Simulation summary

formula & space group & functional & remark & E$_f$ [eV per atom] & observed \\
\hline
TaW2S2Se4 & P3m1 & r2SCAN+rVV10 & - & -0.62 & - \\
BiGeLiTe$_3$ & P3m1 & r²SCAN & - & -0.39 & - \\
Cu$_2$GeS$_4$Zn & Ama2 & HSE & - & -0.57 & - \\
BeAg2SiTe3S & P1 & MACE-MPA-0 (machine-learned potential) & - & -0.23 & - \\
FN$_2$Rb$_2$ & C2/m & DFT-LDA & doubtful: it includes the strain energy of another functional's geometry & -1.31 & - \\
Hf5Ti2N3 & R-3m & N12 & - & -1.00 & - \\
La$_2$LiNiSi$_4$ & Amm2 & PET-OMat-S (machine-learned potential) & - & -0.68 & - \\
ordered GeSe$_{0.25}$Te$_{0.75}$ & Cm & r²SCAN & - & -0.06 & - \\
AlCu$_4$Ni$_2$ & R3m & PET-OMat-S (machine-learned potential) & - & -0.04 & - \\
Pt$_3$Te$_2$ & Cmcm & BEEF-vdW & - & -0.07 & - \\
Al$_4$B$_2$P$_5$Sb & P3m1 & r²SCAN & - & -0.24 & - \\
B2 LaSb & - & HSE & doubtful: it includes the strain energy of another functional's geometry & -1.19 & LaSb (Fm-3m): formation enthalpy -261.1 kJ/mol, or -1.353 eV/atom (300 K, direct-reaction isoperibol calorimetry) \\